Simulation summary

WMo2Mn in Imm2 by HSE -> atomic volume 14.3 Å³/atom
MgZr₃N₄ (magnesium zirconium nitride) in I4/mmm by r²SCAN -> atomic volume 11.7 Å³/atom
Li₂NaInCl₆ (lithium sodium indium chloride) in R3, -2.4% biaxial strain in the (10-10) plane, other dimensions held by HSE -> theoretical band gap 5.21 eV
intermetallic Ti₅In₃ in Cmmm by r²SCAN -> atomic volume 18.6 Å³/atom
Mg₄N₂BrI in R-3m by r2SCAN+SOC -> electron effective mass m* 0.20 m0
Ba₂SeTe in R-3m by HSE -> theoretical band gap 2.34 eV
AlSbO4 in Cmcm by SCAN0 -> theoretical smallest valence-to-conduction band gap at the same k-point 4.311 eV
MgCo₃Mn₆O₁₆ (magnesium cobalt manganese oxide) in P3m1 by GGA-PBEsol (remark: not the ground state; doubtful) -> alloy formation enthalpy from the P63mc parent compounds Mg₂Mn₃O₈ and Co₂Mn₃O₈ 37.12 meV per atom
intermetallic TaNbPd₂ in P4mm by r²SCAN -> D_calc 12.27 g/cm3, average nearest-neighbour interatomic distance 2.700 Å, unit-cell edge length a 3.298 Å, cell length c 6.057 Å, ⟨dNN⟩ (Nb site, 14-fold coordination) 2.981 Å
TaNb2Pd3 in P4/mmm by r²SCAN -> density of states N(E) averaged over approximately EF ± 0.2 eV 0.794 states/eV per atom, direction-averaged Drude plasma frequency 6.438 eV, ωp (basal plane) 6.519 eV, intraband plasma frequency ωp (E ∥ c) 6.271 eV, mean ρ0 × λ over crystal directions 7.199 10⁻¹⁶ Ω m², basal-plane ρλ 6.998 10⁻¹⁶ Ω m²
intermetallic ZnNi₂Cu₃ in P6/mmm by GGA-PBEsol (remark: without LO-TO splitting) -> ω_max(Γ) 407 cm-1
HfTi₂SiC₄ in P3m1, +1.6% biaxial strain in the (0001) plane, other dimensions held by GGA-PBEsol (remark: doubtful) -> direction-averaged optical dielectric constant 17.53, mean long-wavelength refractive index 4.187
intermetallic Mg₃Nb₂ in R-3m by r²SCAN -> atomic volume 19.8 Å³/atom
TeS2 in C2, at 1 GPa by HSE -> theoretical band gap 1.72 eV
SnSi₂ (tin silicide) in I4₁/amd, +0.8% biaxial strain in the (110) plane by PBEsol0 -> theoretical smallest valence-to-conduction band gap at the same k-point 1.171 eV
intermetallic Ta₂NiAl₃ in P6₃/mmc by rev-vdW-DF2 -> density of states N(E) averaged over approximately EF ± 0.4 eV 0.455 states/eV per atom
FeCuAl in P4/nmm by GGA-PBEsol -> ΔEf -0.23 eV per atom
SrSF in C2/m by r²SCAN -> electron effective mass m* 2.51 m0
LuYO₃ (lutetium yttrium oxide) in P2₁/m, on the lattice of LaYO3 by N12 -> theoretical smallest valence-to-conduction band gap at the same k-point 3.371 eV
LuTeH in P-6m2 by r²SCAN -> static relative permittivity 16.6
intermetallic RhSn₂ in I4/mcm, +2% biaxial strain in the (001) plane by r²SCAN -> density of states N(E) averaged over approximately EF ± 0.2 eV 0.371 states/eV per atom, average in-plane stress (tensile positive) 4.548 GPa
Cd₅STe₃Se in P1 by Stillinger-Weber (force field) -> bulk modulus B 47 GPa
orthorhombic Ba₂In₂O₅ by DD-PBE0+SOC -> theoretical smallest valence-to-conduction band gap at the same k-point 2.821 eV; vs experiment: optical gap 2.94 eV (at an unstated temperature, by diffuse reflectance spectroscopy, on a polycrystal)
Li₂TaNbO₆ (lithium tantalum niobium oxide) in Amm2, +1% biaxial strain in the (001) plane by GGA-PBEsol (remark: without LO-TO splitting) -> ω_max(Γ) 873 cm-1
Zn₃TeS₂ in I2₁2₁2₁, +3% biaxial strain in the (001) plane, other dimensions held by GGA-PBEsol (remark: doubtful) -> direction-averaged optical dielectric constant 10.21, mean long-wavelength refractive index 3.196
Ga2AlInP4 in Amm2 by r²SCAN -> D_calc 3.885 g/cm3, average nearest-neighbour interatomic distance 2.386 Å, unit-cell edge length a 3.935 Å, lattice constant b 7.874 Å, cell length c 11.18 Å, ⟨dNN⟩ (In site, 4-fold coordination) 2.501 Å
SrLaAgSe₃ (strontium lanthanum silver selenide) in Cmcm by r²SCAN -> atomic volume 27.8 Å³/atom
intermetallic Rh₄Zn₃Al in I4/mmm by SevenNet-l3i5 (machine-learned potential) -> softest optical mode frequency at q = 0 (negative if unstable) 118.9 cm-1
intermetallic ZrAuIn in P6₃/mmc by GGA-PBEsol -> softest optical mode frequency at q = 0 (negative if unstable) 38.61 cm-1, phonon contribution to the basal-plane electrical resistivity at 300 K 34.38 μΩ cm, c-axis electron-phonon resistivity at 300 K 38.97 μΩ cm, electron-phonon coupling constant λ 0.402, mean free path of electrons at 300 K 6.618 nm
GaAlN₂ (gallium aluminum nitride) in R-3m, at 6 GPa by r²SCAN -> unit-cell edge length a 2.900 Å, cell length c 14.22 Å, D_calc 5.999 g/cm3, average nearest-neighbour interatomic distance 2.037 Å, shortest N–neighbor distance in the first coordination shell 2.022 Å, first-shell N bond distance (max.) 2.081 Å
Cu₂ZnSiSSe₃ in Cm by r2SCAN-L -> electron effective mass m* 0.14 m0
BaSbAsO6 in P312 by HSE06+BSE -> EB of the lowest-lying direct exciton 0.693 eV, refractive index at 589 nm including excitonic effects 1.934